First-principles data

Formula	Symmetry	System	Functional	Calculated energy gap [eV]	lab value
Pb3SnSe4	C2/m, no. 12	pressurized to 3 GPa	DFT-HSE06	0.3	-
Re5Fe3	Cmmm, no. 65	-	DFT-PBEsol	0.0	-
SiC2N4	Pn-3m, no. 224	(111) biaxial strain, ε = +2.4%	r2SCAN+rVV10	4.5	-
AgAuZnSiTe4	I-4	-	DFT-HSE06	0.6	-
anti-La2O3-type magnesium nitride	-	-	DFT-PBEsol	1.7	Mg3N2 (Ia-3): band gap = 2.8 eV
Ir4Cd3Si	I4/mmm, no. 139	-	DFT-HSE06	0.0	-
Rh5Cu2	Immm, no. 71	-	HSE12s	0.0	-
C7H16F3NO3S	P-1, no. 2	pressurized to 0.5 GPa	mTASK	9.7	-
gold(III) chloride (AuCl3)	P2_1/c, no. 14	pressurized to 2 GPa	evGW0@r2SCAN	3.2	-
Mg3HgZnS5	R3m, no. 160	-	evGW0@r2SCAN	2.5	-
Hf4CoSe8	C2/m, no. 12	-	DFT-r2SCAN	0.0	-
LaIn2	Cmmm	on the lattice of CeIn2	DFT-HSE06	0.0	-